Within PBEsol, CoIrNiAl (Pmmm) is found to have a density of 11.67 g/cm³, a mean distance to the nearest neighbour of 2.559 Å, a lattice constant a of 3.583 Å, a lattice constant b of 3.654 Å, a lattice constant c of 3.661 Å and a mean distance from the Co site to its 14 nearest neighbours of 2.714 Å.
Within r2SCAN, In6Al2N3As5 (R3m) is found to have a density of 5.522 g/cm³, a mean distance to the nearest neighbour of 2.324 Å, a lattice constant a of 3.924 Å, a lattice constant c of 78.46 Å and a mean distance from the N site to its 4 nearest neighbours of 2.262 Å.
KTe₃ (C2/m, no. 12) was studied in PBEsol, where its density equals 4.458 g/cm³, its mean distance to the nearest neighbour equals 3.006 Å, its lattice constant a equals 16.12 Å, its lattice constant b equals 5.816 Å, its lattice constant c equals 6.725 Å and its β of the conventional cell equals 94.37 °.
UAuAs₂ (P4/nmm, no. 129) was studied in PBEsol, where its density equals 12.69 g/cm³, its mean distance to the nearest neighbour equals 2.844 Å, its lattice constant a equals 4.001 Å, its lattice constant c equals 9.561 Å and its mean distance from the Au site to its 8 nearest neighbours equals 2.829 Å.
Within r2SCAN, Y3IrO (R-3c) is found to have a density of 7.823 g/cm³, a mean distance to the nearest neighbour of 2.463 Å, a lattice constant a of 6.603 Å, a lattice constant c of 16.02 Å and a mean distance from the Y site to its 2 nearest neighbours of 2.403 Å.
Within r2SCAN+D3(BJ), FeSCl₇ (P1, no. 1) is found to have a density of 2.383 g/cm³, a mean distance to the nearest neighbour of 2.105 Å, a lattice constant a of 6.217 Å, a lattice constant b of 8.089 Å, a lattice constant c of 9.607 Å and a mean distance from the S site to its 3 nearest neighbours of 2.003 Å.
Within r2SCAN+D3(BJ), HfTaSTe₃ (P3m1, no. 156) is found to have a density of 8.054 g/cm³, a mean distance to the nearest neighbour of 2.728 Å, a lattice constant a of 3.735 Å, a lattice constant c of 13.21 Å and a mean distance from the Hf site to its 6 nearest neighbours of 2.839 Å.
Zr2HfCu3 (P4/mmm) was studied in r2SCAN, where its density equals 8.949 g/cm³ and its mean distance to the nearest neighbour equals 2.777 Å.
Within PBEsol, Mn13Sn3 (Pm-3m) (remark: doubtful) is found to have a density of 8.741 g/cm³, a mean distance to the nearest neighbour of 2.426 Å, a lattice constant a of 5.880 Å and a mean distance from the Mn site to its first shell of neighbours of 2.673 Å.
ZrNi₂Cd₃ (P6/mmm, no. 191) was studied in r2SCAN, where its density equals 8.464 g/cm³, its mean distance to the nearest neighbour equals 2.724 Å, its lattice constant a equals 5.361 Å, its lattice constant c equals 4.302 Å and its mean distance from the Cd site to its 8 nearest neighbours equals 2.665 Å.
Hf₅Ga₃ (P6₃/mcm, no. 193) was studied in r2SCAN, where its density equals 11.80 g/cm³, its mean distance to the nearest neighbour equals 2.751 Å, its lattice constant a equals 7.943 Å, its lattice constant c equals 5.674 Å and its mean distance from the Hf site to its first shell of neighbours equals 2.813 Å. Measurements on it find a = 7.962, c = 5.677 Å (diffraction).
Within r2SCAN, SrAl₂SnO₆ (P4/mmm, no. 123) is found to have a density of 5.791 g/cm³, a mean distance to the nearest neighbour of 1.987 Å, a lattice constant a of 3.736 Å, a lattice constant c of 7.320 Å and a mean distance from the Sr site to its 12 nearest neighbours of 2.721 Å.
Hf₃S₃Se₂Te (P3m1, no. 156) was studied in r2SCAN+D3(BJ), where its density equals 6.929 g/cm³, its mean distance to the nearest neighbour equals 2.614 Å, its lattice constant a equals 3.707 Å, its lattice constant c equals 18.46 Å and its mean distance from the Hf site to its 6 nearest neighbours equals 2.634 Å.
Within PBEsol, CrPt₆Pb (P4/mmm, no. 123) is found to have a density of 18.96 g/cm³, a mean distance to the nearest neighbour of 2.732 Å, a lattice constant a of 3.956 Å, a lattice constant c of 8.000 Å and a mean distance from the Pb site to its 12 nearest neighbours of 2.878 Å.
Within r2SCAN, Sc₃Ta₂N₅O₂ (I4/mmm, no. 139) is found to have a density of 6.618 g/cm³, a mean distance to the nearest neighbour of 2.040 Å, a lattice constant a of 4.015 Å, a lattice constant c of 18.64 Å and a mean distance from the Sc site to its first shell of neighbours of 2.607 Å.
Within PBEsol, HfAuMn (I4mm, no. 107) (remark: not the ground state) is found to have a density of 14.14 g/cm³, a mean distance to the nearest neighbour of 2.781 Å, a lattice constant a of 3.340 Å, a lattice constant c of 9.064 Å and a mean distance from the Au site to its 14 nearest neighbours of 2.991 Å.